DFT results

[HSEsol+SOC] Ti3TaC2As2 in P3m1: calculated band gap = 0.00 eV
[DFT (PBEsol)] ZrZnIn in P63/mmc: energy of formation = -0.18 eV/atom
[r²SCAN+D4] In2O3 in Pbcn, -1.5% uniaxial strain along [010]: energy relative to the unstrained cell = 1.853 meV/atom, uniaxial stress, positive in tension = -3.179 GPa
[HSE06 hybrid DFT] NaBaAgGeSe4 in I-4: volume = 28.0 Å³/atom
[DFT (PBEsol)] In5P2AsSb2 in R3m: lowest optical phonon at the zone centre (negative if imaginary) = 26.36 cm⁻¹
[MACE-MPA-0 (machine-learned potential)] NiAs-type NbS in P63/mmc, +1% uniaxial strain along [1-100]: energy relative to the unstrained cell = 0.705 meV/atom, uniaxial stress, positive in tension = 1.449 GPa
[HSE06 hybrid DFT] BaAgAl3 in I4mm: calculated band gap = 0.00 eV
[HSE06 hybrid DFT] AgBiF4 in I4_1/amd, +2.4% biaxial strain in the (001) plane, other dimensions held (remark: without LO-TO splitting): top optical phonon = 402 cm-1
[DFT-LDA] HfZn3 in Pm-3m: elastic constant C44 = 86.45 GPa, Poisson's ratio (Hill average) = 0.315, longitudinal speed of sound in a polycrystal = 4.398 km/s, transverse speed of sound in a polycrystal = 2.288 km/s, elastic Debye temperature = 307.8 K
[MS2] Nb2MoRh in Fm-3m: density of states within about 0.2 eV of the Fermi level = 1.068 states/eV per atom, mean Fermi velocity = 3.457 10⁵ m/s
[r2SCAN meta-GGA] TaNbGe in Fmmm, +2% uniaxial strain along [001] (remark: without LO-TO splitting): top optical phonon = 298 cm-1
[mBJ] Mg6S3OSe2 in P1: hole mass (harmonic mean over directions) = 1.293 m_e
[PET-OMat-S (machine-learned potential)] Cd3HgSn4S4 in Cm: bulk modulus = 24 GPa
[DFT (PBEsol)] orthorhombic lanthanum orthotantalate, +2% uniaxial strain along [010]: calculated band gap = 3.42 eV
[evGW@r²SCAN] NBrCl in P-1, +0.8% biaxial strain in the (100) plane: calculated band gap = 5.49 eV
[DFT-LDA] Sr3Cu2Mg2P4 in P-3m1: energy of formation = -0.94 eV/atom
[HSE06 hybrid DFT] Mg3HfTi2Ir3Ga3 in Imm2: volume = 15.3 Å³/atom
[TM] Sr2ZnTe2F2 in P-4m2, +3.6% biaxial strain in the (100) plane (remark: doubtful: the cell may not be fully relaxed): calculated smallest direct gap = 1.453 eV
[DFT (PBEsol)] LuTe (lutetium monotelluride) in P4/nmm: resistivity times mean free path, ρλ (in the basal plane) = 14.92 10⁻¹⁶ Ω m², resistivity times mean free path, ρλ (along c) = 28.78 10⁻¹⁶ Ω m²
[r²SCAN+D3(BJ)] Se4O9 in R-3, -1% biaxial strain in the (0001) plane: volume = 12.4 Å³/atom
[DFT (PBEsol)] Ruddlesden-Popper distrontium titanate in I4/mmm, +1.5% biaxial strain in the (110) plane, other dimensions held: calculated band gap = 1.94 eV; vs lab value: unstrained Sr2TiO4 (Ruddlesden-Popper n=1 layered perovskite, tetragonal, I4/mmm): band gap 3.33 eV (powder, UV-Vis diffuse reflectance)
[SevenNet-l3i5 (machine-learned potential)] In3GaPSb3 in Pm, +3% shear strain between [001] and [010]: energy relative to the unstrained cell = 1.573 meV/atom, shear stress = 0.521 GPa
[HISS] Ga3AlNSb2As in Pm: calculated band gap = 0.00 eV
[r2SCAN meta-GGA] MgHgPb2P4 in I-4: density = 5.924 g/cm³, mean distance to the nearest neighbour = 2.568 Å, lattice constant a = 5.988 Å, lattice constant c = 11.93 Å, mean distance from the Pb site to its 4 nearest neighbours = 2.624 Å
[WC] NaHSe (sodium hydroselenide) in C2: calculated smallest direct gap = 2.678 eV
[vdW-DF-C09] MnB2 (manganese diboride) in Cmmm (remark: not the ground state): density of states within about 0.4 eV of the Fermi level = 0.453 states/eV per atom, spin polarisation near the Fermi level = 3.14 %, largest spin moment on one atom = 1.956 μB; vs lab value: MnB2 (P6/mmm): ordered moment 2.6 μB (for Mn, 77 K)
[HSE06 hybrid DFT] Pd4AuSn in C2/m, +1.5% uniaxial strain along [001]: calculated band gap = 0.00 eV
[mBEEF] MgBe2ZnSe2S2 in P2 (remark: doubtful: the cell isn't fully relaxed): energy of formation = -1.03 eV/atom
[r²SCAN+SOC] Ta2TiN3 in P6_3/mmc: energy of formation = -1.25 eV/atom
[DFT (PBEsol)] Pb2CGe in Fmm2: energy of formation = 0.64 eV/atom
[r2SCAN meta-GGA] K2CdF6 in Fm-3m, on the lattice of Rb2CdF6 (remark: doubtful: a missing or small moment may come from starting with too little spin, or none): density of states within about 0.2 eV of the Fermi level = 0.979 states/eV per atom
[r2SCAN meta-GGA] Zr2WMo in P4mm: density of states within about 0.2 eV of the Fermi level = 0.961 states/eV per atom, Drude plasma energy (mean over directions) = 4.992 eV, Drude plasma energy (in the basal plane) = 5.382 eV, Drude plasma energy (along c) = 4.103 eV, resistivity times mean free path, ρλ (mean over directions) = 9.458 10⁻¹⁶ Ω m², resistivity times mean free path, ρλ (in the basal plane) = 8.061 10⁻¹⁶ Ω m²